Simulation summary

## olivine-type lithium cobalt phosphate
r2SCANh results
crystallographic density Dx: 3.81 g/cm³

## orthorhombic Ag2S (silver sulfide) (Cmcm, No. 63)
r2SCAN+D4 results
crystallographic density Dx: 6.47 g/cm³
energy above the convex hull of competing phases: 67 meV per atom
lab value: Ag2S (acanthite, III, monoclinic, P21/c): density = 7.248 g/cm³ (298 K, X-ray density)

## tetragonal CsAuI3 perovskite (I4/mmm, No. 139), gap: HSE06, wavelength: 589, thickness: 500
r2SCAN+rVV10 with independent particles and HSE06's gap, at long wavelengths results
long-wavelength refractive index (IPA): 3.40
IPA birefringence Δn(0) in the static limit: 1.482

## rhombohedral CsLi2Tl2Sn2 (R-3m, No. 166)
r2SCAN results
net spin moment: 0.00 μB/atom

## cubic LuN (lutetium nitride) (Fm-3m, No. 225)
the Wannier-Mott model (on r2SCAN's masses and permittivity) results
theoretical exciton binding energy Eb accounted for in the optical band gap: 0.01 eV

## trigonal ordered Ba0.5Sr0.5MoO4 (P-3m1, No. 164)
HSE06 results
theoretical minimum direct band gap: 6.14 eV
crystallographic density Dx: 3.73 g/cm³
lab value: Ba0.5Sr0.5MoO4 (alloy, I41/a): band gap = 4.71 eV (nanostructure, UV-visible absorption)

## CuSi2O5 (Cmc21), transition: Curie
PBE force theorem results
Curie-Weiss temperature ΘCW from force-theorem exchange parameters: -61 K

## monoclinic Hg2Pt3O8 (C2/m, No. 12)
r2SCAN results
net spin moment: 0.00 μB/atom

## NaSbSe2 (P4122)
r2SCAN+rVV10 results
V/N: 26.3 Å^3/atom

## MgNiGe (Cmcm)
r2SCAN results
crystallographic density Dx: 5.94 g/cm³
energy above the convex hull of competing phases: 80 meV per atom
E_coh: 3.70 eV atom⁻¹
DOS at the Fermi level: 0.29 per eV per atom

## Mn3Fe4P (Im-3m)
r2SCAN results
E_f: 0.09 eV atom⁻¹

## rhombohedral ZnBe2N2 (R3m, No. 160)
r2SCAN results
net spin moment: 0.00 μB/atom

## Na5InO4 (Pmmn)
PBE results
crystallographic density Dx: 3.07 g/cm³
energy above the convex hull of competing phases: -25 meV per atom
E_coh: 3.41 eV atom⁻¹

## tetragonal YAg2 (I4/mmm, No. 139)
r2SCAN results
crystallographic density Dx: 7.94 g/cm³
energy above the convex hull of competing phases: -41 meV per atom
E_coh: 3.60 eV atom⁻¹
DOS at the Fermi level: 0.38 per eV per atom

## V3F10 (C2/m)
r2SCAN+U results
E_f: -3.11 eV atom⁻¹

## tetragonal CsTlSe2 (I4/mcm, No. 140)
r2SCAN+rVV10 results
net spin moment: 0.00 μB/atom

## rhombohedral BeHfO3 (R-3c, No. 167)
HSE06 results
E_f: -3.21 eV atom⁻¹

## tetragonal NdAgSb2 (P4/nmm, No. 129)
r2SCAN+rVV10 results
crystallographic density Dx: 8.07 g/cm³
energy above the convex hull of competing phases: -68 meV per atom
DOS at the Fermi level: 0.21 per eV per atom

## rhombohedral Ag2Sr(CO3)2 (R-3m, No. 166)
r2SCAN results
net spin moment: 0.00 μB/atom

## tetragonal LaOHSe (P4/nmm, No. 129)
HSE06 results
theoretical electronic band gap: 3.72 eV

## cubic TlMn2F6 (Fm-3m, No. 225)
r2SCAN results
B0: 94 GPa

## trigonal KTaV2O8 (P-3m1, No. 164), ISPIN = 1
r2SCAN results
crystallographic density Dx: 3.82 g/cm³
E_coh: 6.13 eV atom⁻¹

## Sr2CeF8 (I-42m)
HSE06 results
theoretical minimum direct band gap: 4.97 eV

## cubic Cs2SbBr6Cl (Fm-3m, No. 225)
HSEsol results
V/N: 35.8 Å^3/atom